Simulation summary

- lanthanum diiodide (space group I4/mmm): r²SCAN net magnetization 0.0 μB/atom
- TlPb2BiO4 (space group Pmn21), carriers: holes: HSE06 with spin-orbit coupling where it matters, averaged at 300 K, over all directions average hole effective mass (HSE06) 2.52 m_e
- Co2LiO4 spinel: r²SCAN shear elastic modulus 55 GPa, Young's modulus 148 GPa
- IrTiSi (space group Pnma): the RPA on formation and cohesion (on r2SCAN's orbitals) (remark: from hcp Ti) E_f (RPA) -0.98 eV per atom
- VTe2 (space group C2/m), (001) surface: r2SCAN+rVV10 electron work function 5.2 eV; vs experiment: VTe2 (P-3m1): work function 4.7 eV (film, 1 layer, (001) face, 300 K, synchrotron photoemission)
- GaCoFe (space group P-3m1): r²SCAN mean atomic volume 12 A^3/atom
- sodium metasilicate (space group Cmc21), (100)-oriented surface: r²SCAN γ_surf 0.5 J m⁻²
- Cu3Au-type SnPt3: r²SCAN mean atomic volume 16 A^3/atom; vs experiment: volume 16.00 Å³/atom (diffraction)
- Mn2GaC (space group R-3m): r²SCAN B_0 166 GPa
- Sc2BeSiO6 (space group P21/c), (11-1)-oriented surface: r²SCAN (remark: perhaps lowered by a distortion) γ_surf 1.1 J m⁻²
- SrBiNbO5 (space group P-1): r²SCAN E_form -2.6 eV per atom
- Be5SiC2N2 (space group Pmmn): r²SCAN E_form -0.6 eV per atom
- Cu3VO6 (space group P-1): r²SCAN mean atomic volume 11 A^3/atom
- Ni3Sm5C (space group Cmcm): r²SCAN calculated density 7.95 g/cm^3, electronic DOS g(E_F) 0.679 per eV per atom
- Al2FeTa (space group C2/m): r²SCAN highest magnetic moment on any atom 1.85 Bohr magnetons, μ_0M 0.03 T, Fermi-level spin polarization magnitude 5 %
- VBi2Te5 (space group P-1): r2SCAN+rVV10 E_form -0.3 eV per atom
- SnZn3Ti2 (space group Pmmm): r²SCAN net magnetization 0.0 μB/atom
- KIn4As3 (space group P-3m1): r2SCAN+rVV10 theoretical energy gap 0.0 eV
- AlNiGe2 (space group Cmce): r²SCAN net magnetization 0.0 μB/atom
- Sr2Mo2O7 (space group R3m): r²SCAN mean atomic volume 13 A^3/atom
- BiZnCs (space group Cmcm): HSE06 theoretical minimum direct energy gap 1.31 eV, theoretical E_gap with SO coupling 1.12 eV
- GeNb2O5 (space group P-1): r²SCAN mean atomic volume 12 A^3/atom
- TbFeO3 (space group R3c): r²SCAN maximum altermagnetic spin splitting 0.13 eV, average altermagnetic (AM) splitting of opposite-spin bands 0.025 eV, energy of the lowest non-altermagnetic order relative to the lowest altermagnetic order 84.9 meV per magnetic atom
- InF (space group P4/nmm): r²SCAN net magnetization 0.0 μB/atom